NiAs-type TiSe, biaxially strained by +1% in the (11$\bar{2}$0) plane | HSE06 | calculated band-gap energy 0.00 eV
InLiO$_2$ (space group R3m, no. 160) | r2SCAN | calculated band-gap energy 2.82 eV [observed: InLiO2 (tetragonal, I41/amd): band gap 4.0 eV (powder, UV-vis diffuse reflectance)]
Sn$_7$Ge (space group Cm, no. 8), under 4 GPa | PBEsol | calculated band-gap energy 0.00 eV
Sn$_2$Pb$_3$CdS$_6$ (space group Pm, no. 6) | WC | calculated band-gap energy 0.00 eV
TiHf4AlC2 (space group P-6m2) | r2SCAN+SOC | calculated band-gap energy 0.00 eV
LaNi (space group P21/m) | HSE06 | calculated band-gap energy 0.00 eV [observed: LaNi (Cmcm): band gap 0 eV (a metal, no gap)]
AlCoMnTa (space group F$\bar{4}$3m, no. 216), under 4.5 GPa | HSE06 | calculated band-gap energy 1.51 eV
CsCl-type InPd, ε = +1.6% along [110], all other strain components zero | LDA | calculated band-gap energy 0.00 eV [observed: unstrained InPd (B2, Pm-3m): band gap 0 eV (a metal, no gap)]
AlPdZr (space group P6$_3$/mmc, no. 194), lattice parameters set to ZrNiAl values | vdW-DF-C09 | calculated band-gap energy 0.00 eV
Al$_4$InSbAs$_4$ (space group R3m, no. 160), biaxially strained by -0.5% in the (11$\bar{2}$0) plane | HSEsol+SOC | calculated band-gap energy 1.12 eV
Al$_2$PAs (space group P2$_1$/m, no. 11) | GW (G₀W₀@PBEsol) | calculated band-gap energy 0.84 eV
In2AlBi3 (space group Cm) | MS1 | calculated band-gap energy 0.00 eV
Zn$_3$Al$_3$V$_2$ (space group C222, no. 21) | PBEsol | calculated band-gap energy 0.00 eV
Ga$_2$FeS$_4$ (space group P$\bar{4}$2m, no. 111), lattice parameters set to FeGa$_2$Se$_4$ values | HSE12s | calculated band-gap energy 2.33 eV
Pt$_2$W (space group Immm, no. 71) | HSE06 | calculated band-gap energy 0.00 eV
ZnRh$_3$La$_2$ (space group R$\bar{3}$m, no. 166) | PBEsol | calculated band-gap energy 0.00 eV